Computed values

1. pyrite-type PtSb2 in Pa-3: PBEsol volume 22.5 Å^3/atom [observed: volume 22.28 Å³/atom (diffraction)]
2. ZB InP, -3% [001] uniaxial strain: PBEsol volume 25.1 Å^3/atom [observed: unstrained InP (F-43m): volume 25.03 Å³/atom (diffraction)]
3. rock-salt TiN in Fm-3m, No. 225: PBE volume 9.6 Å^3/atom [observed: volume 9.51 Å³/atom (diffraction)]
4. BaHgO2 in R-3m, No. 166: r2SCAN volume 23.9 Å^3/atom [observed: BaHgO2 (P6322): volume 20.59 Å³/atom (diffraction)]
5. rhombohedral KNbO3, at 4 GPa: optB88-vdW volume 12.9 Å^3/atom [observed: KNbO3 (P4mm) at ambient pressure: volume 12.98 Å³/atom (diffraction)]
6. NbTiMo2 in Cmmm: PET-OMAD-S (machine-learned potential) volume 15.8 Å^3/atom
7. rock-salt BN: r²SCAN+D3(BJ) volume 5.3 Å^3/atom [observed: BN (F-43m): volume 5.91 Å³/atom (diffraction)]
8. wurtzite ZnS in P63mc, at 16 GPa: Stillinger-Weber (force field) volume 18.0 Å^3/atom [observed: ZnS (P63mc) at ambient pressure: volume 19.81 Å³/atom (diffraction)]
9. Rb2PtC2 in P-3m1, +1.5% biaxial strain in the (0001) plane: PET-OMat-S (machine-learned potential) volume 27.9 Å^3/atom [observed: unstrained Rb2PtC2 (P-3m1): volume 26.08 Å³/atom (diffraction)]
10. NaTaN2 in R-3m, No. 166, -0.8% isotropic strain within the (11-20) plane: PET-OMAD-S (machine-learned potential) volume 11.7 Å^3/atom
11. cubic perovskite KZnF3, at 12 GPa: r2SCAN volume 11.9 Å^3/atom [observed: KZnF3 (Pm-3m) at ambient pressure: volume 13.29 Å³/atom (diffraction)]
12. AgSn in P-3m1: PBEsol volume 21.4 Å^3/atom
13. LuLi in Pm-3m, No. 221: PET-MAD-S 1.6 (machine-learned potential) volume 22.4 Å^3/atom
14. antifluorite Li2Se, +2% isotropic strain within the (111) plane: PET-OMat-S (machine-learned potential) volume 18.5 Å^3/atom [observed: unstrained Li2Se (Fm-3m): volume 18.05 Å³/atom (diffraction)]
15. CaC2-I, +3% [110] uniaxial strain: PBEsol volume 15.7 Å^3/atom [observed: unstrained CaC2 (P-1): volume 16.32 Å³/atom (diffraction)]
16. Zr3Hf in Pm-3m, No. 221: PET-OMAD-S (machine-learned potential) volume 22.0 Å^3/atom
17. Cu in Fm-3m, No. 225: LDA volume 10.9 Å^3/atom [observed: volume 11.81 Å³/atom (diffraction)]
18. CaMgO2 in P4/mmm: PBEsol volume 11.8 Å^3/atom
19. InSn in P4/mmm, No. 123: PET-OMat-S (machine-learned potential) volume 28.0 Å^3/atom
20. LuAuGe in P6_3mc, No. 186: PBEsol volume 19.5 Å^3/atom [observed: volume 19.68 Å³/atom (diffraction)]
21. body-centered cubic Mo, at 7.5 GPa: r2SCAN volume 15.3 Å^3/atom [observed: Mo (Im-3m) at ambient pressure: volume 15.59 Å³/atom (diffraction)]
22. NaTlO2 in R-3m, No. 166: LDA volume 12.9 Å^3/atom
23. Pt3Ir in P-6m2: RPBE volume 15.7 Å^3/atom
24. W2Ag in I4/mmm, No. 139: EAM (force field) (remark: doubtful: it relaxed to a cell whose proportions differ from the given one's by over 8%) volume 17.8 Å^3/atom